Q: What does r2SCAN+rVV10 give for rhombohedral ordered Sn0.25Ge0.75Te [No. 160]?
A: The B_0 is 34 GPa.
In experiments on Sn0.25Ge0.75Te (alloy, R3m), the bulk modulus is 34 GPa (resonant ultrasound spectroscopy at room temperature).

Q: What does r2SCAN+rVV10 give for Nd3S2I5 [Pnma]?
A: The B_0 is 34 GPa.

Task: estimate the r²SCAN result for monoclinic Y5Re2O12 [No. 12].
Answer: B_0 176 GPa

Q: What does r²SCAN give for orthorhombic ScZr3Co2 [No. 67]?
A: The B_0 is 102 GPa.

Task: estimate the r²SCAN result for BaCd2P2 [P-3m1].
Answer: B_0 56 GPa

Task: estimate the r2SCAN+U result for orthorhombic Ba7Cu24CoO32 [No. 42].
Answer: B_0 83 GPa

Q: What does r2SCAN+rVV10 give for cubic La3SiCl3 [No. 214]?
A: The B_0 is 36 GPa.

Q: What does r²SCAN give for tetragonal Pt4Cu3Sn [No. 139]?
A: The B_0 is 207 GPa.

Q: What does r²SCAN give for tetragonal NdRuGe [No. 129]?
A: The B_0 is 87 GPa.

Q: What does PBEsol give for Ti2TlC MAX phase?
A: The B_0 is 138 GPa.

Q: What does PBEsol give for rhombohedral UTaC2 [No. 166]?
A: The B_0 is 265 GPa.

Q: What does r2SCAN+rVV10 give for monoclinic In2Se5 [No. 9]?
A: The B_0 is 21 GPa.

Task: estimate the PBEsol result for hexagonal Zr2Al3C4 [No. 194].
Answer: B_0 200 GPa
In the lab, Zr2Al3C4 (P63mc) shows a bulk modulus of 195 GPa (ceramic).

Q: What does r2SCAN+U+rVV10 give for cubic Cu5FeO8 [No. 216]?
A: The B_0 is 192 GPa.

Q: What does r²SCAN give for hexagonal Fe6Ge2B [No. 189]?
A: The B_0 is 181 GPa.

Task: estimate the r²SCAN result for trigonal W2Al [No. 164].
Answer: B_0 244 GPa

Q: What does r²SCAN give for tetragonal Cr2Ni [No. 136]?
A: The B_0 is 124 GPa.

Q: What does r2SCAN+rVV10 give for rock salt CaS?
A: The B_0 is 63 GPa.
Experimentally, CaS (Fm-3m) has a bulk modulus of 64 GPa (high-pressure equation of state).

Q: What does r²SCAN give for hexagonal Sc6ZnTe2 [No. 189]?
A: The B_0 is 74 GPa.

Task: estimate the r²SCAN result for rhombohedral BiInTe2 [No. 166].
Answer: B_0 33 GPa

Q: What does r²SCAN give for LaYNi10 [Pmmm]?
A: The B_0 is 155 GPa.

Task: estimate the r2SCAN+U+rVV10 result for inverse spinel NiAl2O4 [No. 74].
Answer: B_0 230 GPa

Q: What does r²SCAN give for orthorhombic AgCuS [No. 62]?
A: The B_0 is 48 GPa.

Q: What does r²SCAN give for Pd4Cu5Ge [P-1]?
A: The B_0 is 169 GPa.